Bi2SSeI2 (Pm), sheet, 2 layers
functional: rVV10
remark: doubtful
electron affinity: 4.72 eV

GaAlO3 (Cm), Cl substituting for O (site 1 of 9), 1 in 27
functional: PBEsol
computed widest gap near the Fermi level: 2.499 eV
computed gap between filled and empty levels: 0.000 eV
experiment: GaAlO3 (alloy, R-3c): band gap = 6.45 eV (film, XPS energy-loss onset)

NiIn6Bi2 (P-62m)
functional: PET-OMat-S (machine-learned potential)
shear modulus (Hill average): 12.62 GPa
Young's modulus (Hill average): 34.74 GPa
elastic constant C11: 66.46 GPa
elastic constant C12: 50.66 GPa
elastic constant C13: 30.23 GPa
elastic constant C33: 69.77 GPa

AuBi (Fm-3m, no. 225)
functional: HISS+SOC
computed band gap: 0.00 eV

(010) IrAsTe surface (Pca21, no. 29), 6.2 Å thick film
functional: TASK
electron affinity: 3.91 eV

(110) BaCa3Se4 surface (P4/mmm, no. 123), 9.2 Å thick film
functional: PBEsol
ionization energy: 4.35 eV

CdGa4Sb4Se (Cm, no. 8), substitutional Sn on the Sb site (site 2 of 4), 1 out of 12
functional: r2SCAN
lattice constant a: 7.500 Å
lattice constant b: 4.334 Å
lattice constant c: 17.93 Å
mean distance from the doped site to its 4 nearest neighbours: 2.624 Å
change in volume per atom: 0.019 %

GeP, sheet
functional: LDA
ionization energy: 5.92 eV

GaAlSe2, substitutional Bi on the Se site (next to 3 Ga) in a sheet, 5.56% Bi-doped
functional: vdW-DF2
remark: doubtful
work function: 4.92 eV

NiAg2CuO4 (P2/m, no. 10), neutral Cu self-interstitial, calculated in a cell of 32 atoms
functional: r2SCAN
density of states within about 0.4 eV of the Fermi level: 0.310 states/eV per atom
spin polarisation near the Fermi level: 31.74 %
net spin moment of the cell: 8.632 μB
largest spin moment on one atom: 0.949 μB

LaY4In5 (P4/mmm, no. 123), substitutional Zr on the Y site (site 1 of 2), 1 out of 16
functional: r2SCAN
substitution energy: 0.92 eV

(001) Ca2Ni surface (Cmcm, no. 63), 4.0 Å thick film
functional: LDA
computed band gap: 0.00 eV